Computed values

AlNiCuTi in No. 99 by DFT-PBE → DOS within ~0.4 eV of E_F 0.801 states/eV per atom, spin polarization near the Fermi level 9.26 %, maximum local spin moment 0.364 Bohr magnetons
LiAgTa2O6 in R32, 1 + 1 superlattice by MACE-MPA-0 (machine-learned potential) → ΔE_f -2.5 eV/atom
Sb2SeTe2, sheet by DFT-PBEsol (remark: doubtful) → E_vac − E_VBM 5.0 eV
Cd2AsI, sheet, 2L, θ = 180°, I-over-hollow registry by PBE+D3(BJ) → length of lattice vector a 4.501 angstrom, mean distance to the closest neighbouring atom 2.689 angstrom, thickness t measured between outermost atomic centres 11.39 angstrom, distance between the centres of the two layers 7.264 angstrom
Ni2Pd2Co2FeMn in No. 47, 1:1 superlattice by DFT-PBEsol → volume 12 Å³ per atom
Ta2Ti2Si3Ge in Pmm2, 2 + 2 superlattice by DFT-PBEsol → DOS within ~0.4 eV of E_F 0.501 states/eV per atom
NiFeB2 in No. 38 by SevenNet-l3i5 (machine-learned potential) → ΔE_f -0.3 eV/atom
Ni2GeAl in No. 123 by WC → DOS within ~0.4 eV of E_F 0.385 states/eV per atom
MoSeTe, sheet, bilayer, 180° twist, Se on top of Mo by PBE+D3(BJ) (remark: doubtful) → E_vac − E_VBM 4.2 eV
ordered W0.5Mo0.5STe in No. 156 by HSE06@PBE → calculated band gap 0.8 eV
SbBiSeTe2, sheet, parallel bilayer, Te-on-Se stacking by PET-MAD-S 1.6+D3(BJ) (machine-learned potential) → interlayer binding energy of the bilayer 0.343 J m⁻²
InGaS2, sheet, two layers, turned 180°, S over Ga by PBE+D3(BJ) (remark: doubtful) → E_vac − E_VBM 5.8 eV
HfGeSi in No. 22 by revPBE → DOS within ~0.4 eV of E_F 0.332 states/eV per atom
CoCl2, sheet by SevenNet-l3i5 (machine-learned potential) (remark: doubtful: it includes the strain energy of another functional's geometry) → ΔE_f -0.6 eV/atom
ordered InSe0.5S0.5, sheet by PET-OMat-S+D3(BJ) (machine-learned potential) → ΔE_f -0.5 eV/atom
VHfO4 in No. 65, 1:1 superlattice by DFT-PBEsol → net magnetization 0.2 μB/atom
ScGe2SbS5, sheet, two layers, parallel, S over Sc by rVV10 → interlayer binding energy of the bilayer 0.347 J m⁻²
half-Heusler SnNiTi by DFT (LDA) (remark: doubtful: it includes the strain energy of another functional's geometry) → ΔE_f -0.6 eV/atom
ordered Ge0.5Si0.5O2 in No. 31 by DFT-PBE → hole eff. mass (directional harmonic avg.) 1.297 m₀
HfSTe, sheet, parallel bilayer, S-on-Te stacking by DFT (LDA) → DOS within ~0.2 eV of E_F 0.366 states/eV per atom
In4Al2PNSb4 in P-4m2, 1 + 1 superlattice by DFT-PBEsol → ΔE_f 0.0 eV/atom
BaAgBi in P63/mmc by DFT-PBE → C44 19.15 GPa, Poisson's ratio (Hill) 0.239, longitudinal wave speed c_L in a polycrystal 2.922 km/s, transverse sound velocity v_t of the polycrystalline aggregate 1.712 km/s, Debye temperature from elastic wave velocities 173.9 K; vs lab value: Debye temperature = 173 K (single crystal, calorimetric, low-temperature Cp/T fit with T^3 and T^5 terms)
PtPdTe2 in No. 11 by DFT-PBE → calculated band gap 0.0 eV
Nb2Ta4C3N3 in No. 189, 2:2 superlattice by DFT-PBE → calculated band gap 0.0 eV